First-principles data

crystal, space group, system, experiment, method, remark, result
simple cubic Bi, -, -, -, DFT (PBEsol), -, DOS near E_F (about ±0.2 eV) 0.538 states/eV per atom; Fermi velocity averaged over the Fermi surface 17.16 10⁵ m/s
CuAgN2C2O2, P-1, P-1 order with 100% unlike pairs, -, rev-vdW-DF2, -, cell volume per atom 14.2 Å³/atom
Li4In2Al2Se3S5, P1, "+1% biaxial strain in the (100) plane, other dimensions held", -, DFT (r2SCAN), -, effective mass of electrons 0.36 m_e
Al1 Ir2 Ti1, "Fm-3m, No. 225", -, -, hybrid DFT (HSE06), -, theoretical band gap 0.00 eV
SiCl3, R-3, +2.25% shear strain between [1-100] and [11-20], -, HSE06+D3, -, elastic strain energy 0.157 meV atom⁻¹; σ_shear 0.076 GPa
Ca1 Cu1 Sr4, "P4/mmm, No. 123", -, -, HSEsol, doubtful, DOS near E_F (about ±0.2 eV) 0.906 states/eV per atom
SrCF, C2/m, -1.5% biaxial strain in the (001) plane, -, SCAN+rVV10, -, effective mass of electrons 0.86 m_e
Ga2 Hf1 Mg1 O6, "R3, No. 146", "+3% uniaxial deformation along [0001], cell otherwise fixed", -, hybrid DFT (HSE06), -, theoretical minimum vertical band gap 5.098 eV; elastic strain energy 7.961 meV atom⁻¹; uniaxial tensile stress (negative in compression) 8.212 GPa
Cd2 Ge1 P4 Sn1, "C2, No. 5", -, -, SG4, -, cell volume per atom 23.5 Å³/atom
Co4 Sn1 U1, "F-43m, No. 216", uniaxial [111] strain of +0.5%, -, HISS, -, theoretical band gap 0.00 eV
Fe1 Ni5, "C2/m, No. 12", -, -, DFT (PBEsol), -, unit-cell edge length a 10.71 Å; lattice constant b 2.459 Å; cell length c 4.924 Å; density ρ 9.191 g cm⁻³; mean nearest-neighbour distance 2.447 Å; lattice angle β of the conventional cell 103.3 °
Cl5 Mo1 O1 Rb2, "I4mm, No. 107", "+2% biaxial strain in (110), no Poisson relaxation", -, OFR2, -, largest local spin magnetic moment μ_spin 0.833 μB
Al1 Ir1 O4, "I4_1md, No. 109", -, -, hybrid DFT (HSE06), -, DOS near E_F (about ±0.4 eV) 0.159 states/eV per atom
Be1 Cd4 Te5, "I-4, No. 82", -, -, DFT (PBEsol), doubtful, static relative permittivity 11.5
Ba1 Hf2 O6 Sr1, "I-42m, No. 121", -, -, DFT (LDA), -, theoretical minimum vertical band gap 3.928 eV
Ca2 Se2 Te1, "I4/mmm, No. 139", -, -, DFT (PBEsol), -, cell volume per atom 26.5 Å³/atom
C6N12O16, P21/c, -, "a = 9.667, b = 9.63, c = 9.056 Å (single crystal, 298 K, single-crystal X-ray diffraction, on the paper's own axes)", HSE06+D3, -, unit-cell edge length a 9.576 Å; lattice constant b 9.651 Å; cell length c 9.024 Å; density ρ 2.016 g cm⁻³; mean nearest-neighbour distance 1.248 Å; lattice angle β of the conventional cell 101.5 °
Cd6 S2 Se1 Te3, "Cm, No. 8", -, -, PET-OMAD-S+D3(BJ) (machine-learned potential), without LO-TO splitting, maximum zone-center phonon frequency (no LO-TO splitting) 281 cm-1
Ag5 Mg1 P1, "P4/mmm, No. 123", -, -, optB86b-vdW, -, DOS near E_F (about ±0.2 eV) 0.334 states/eV per atom
D022 VPt3, I4/mmm, "+1.5% biaxial strain in the (100) plane, other dimensions held", -, PBEsol+DMFT, -, largest screened d-shell local moment in the paramagnetic phase 0.728 μB; instantaneous d-shell moment (maximum over sites) 2.010 μB; quasiparticle mass renormalisation 1.455
Ba2 O7 P2, "C2/m, No. 12", -, -, hybrid DFT (HSE06), -, theoretical minimum vertical band gap 6.721 eV; m_h* (harmonic average over directions) 2.819 m_e; median optical transition energy E_med 14.09 eV
Ge2 Ir3 Pt1, "P-6m2, No. 187", -, -, LAK, -, DOS near E_F (about ±0.2 eV) 0.379 states/eV per atom
InAl5P5Sb, Cm, -, -, AM05, doubtful, m_h* (harmonic average over directions) 0.286 m_e
RuNiAg5Al, Pmm2, -, -, DFT (PBEsol), -, net magnetization 0.10 μ_B/atom
Se10 Sn3 Zr2, "C2/m, No. 12", -, -, DFT (LDA), -, heat of formation -0.76 eV per atom
Ta5 V3, "P4/mmm, No. 123", "+2% biaxial strain in (001), no Poisson relaxation", -, DFT (r2SCAN), doubtful, elastic strain energy 17.07 meV atom⁻¹
Ti2NbMo3, R-3m, -, -, DFT (PBEsol), -, frequency of the lowest Γ-point optical mode (negative values denote imaginary frequencies) 145.6 cm-1
Cd1 Li2 Si1 Te4, "I-42m, No. 121", -, -, DFT (PBEsol), -, bulk modulus B_0 30 GPa
Co1 Li5 O2 Se1, "P4/mmm, No. 123", -, -, DD-r²SCANH, -, net magnetization 0.22 μ_B/atom
Mn2 Ni2 Pd1 Pt1, "P4/mmm, No. 123", -, -, PET-OMat-S (machine-learned potential), -, shear modulus (VRH average) 59.56 GPa; polycrystalline Young's modulus (Hill) 159.8 GPa; stiffness matrix element C11 243.1 GPa; stiffness matrix element C12 114.4 GPa; stiffness matrix element C13 149.8 GPa; stiffness matrix element C33 202.0 GPa
In2 N1 Zn1, "Cmcm, No. 63", -, -, DFT (r2SCAN), -, unit-cell edge length a 3.352 Å; lattice constant b 16.58 Å; cell length c 4.868 Å; density ρ 7.586 g cm⁻³; mean nearest-neighbour distance 2.423 Å
Co5 Ge6 Ni1 Zr1, "Cmm2, No. 35", (010)-plane biaxial strain: -2%, -, MACE-MPA-0 (machine-learned potential), -, elastic strain energy 12.98 meV atom⁻¹; mean biaxial stress (tension positive) -8.107 GPa